Simulation summary

ReVMo₂S₈ (#25), +3% biaxial strain in the (010) plane, other dimensions held | DFT-LDA | density of states within about 0.4 eV of the Fermi energy: 0.361 states/eV per atom | E(ε) − E(0): 21.39 meV atom⁻¹ | mean in-plane normal stress in the tension-positive convention: 6.819 GPa
Ti₂WNbO₈ (#10), -2% biaxial strain in the (010) plane | DFT (PBE) | density of states within about 0.4 eV of the Fermi energy: 0.565 states/eV per atom | E(ε) − E(0): 11.38 meV atom⁻¹ | mean in-plane normal stress in the tension-positive convention: -7.372 GPa
Ge<sub>11</sub>C (P3m1), (0001) plane strained biaxially by +1.6% | DFT (PBEsol) | density of states within about 0.4 eV of the Fermi energy: 0.100 states/eV per atom | E(ε) − E(0): 5.443 meV atom⁻¹ | mean in-plane normal stress in the tension-positive convention: 2.569 GPa
Zr<sub>4</sub>GeSb<sub>7</sub> (Pm), (001) plane strained biaxially by -0.8% | DFT (PBEsol) | density of states within about 0.4 eV of the Fermi energy: 0.292 states/eV per atom | E(ε) − E(0): 1.953 meV atom⁻¹ | mean in-plane normal stress in the tension-positive convention: -1.650 GPa
Zr<sub>4</sub>Nb<sub>2</sub>C<sub>3</sub>N<sub>3</sub> (P-3m1), P-3m1 configuration, 17% heteroatomic pairs | WC | density of states within about 0.4 eV of the Fermi energy: 0.281 states/eV per atom
Co<sub>2</sub>Al<sub>9</sub> (P2<sub>1</sub>/c) | PW91 | density of states within about 0.4 eV of the Fermi energy: 0.270 states/eV per atom
WMoN<sub>2</sub> (Cm) | DFT (r2SCAN) | density of states within about 0.4 eV of the Fermi energy: 0.374 states/eV per atom
CuMnSb (I-4m2) | DFT (r2SCAN) | density of states within about 0.4 eV of the Fermi energy: 0.191 states/eV per atom | maximum site-projected spin moment: 4.156 μ_B [measured: CuMnSb (F-43m): ordered moment = 3.4 μB (for Mn, 10 K, time-of-flight neutron powder diffraction refinement)]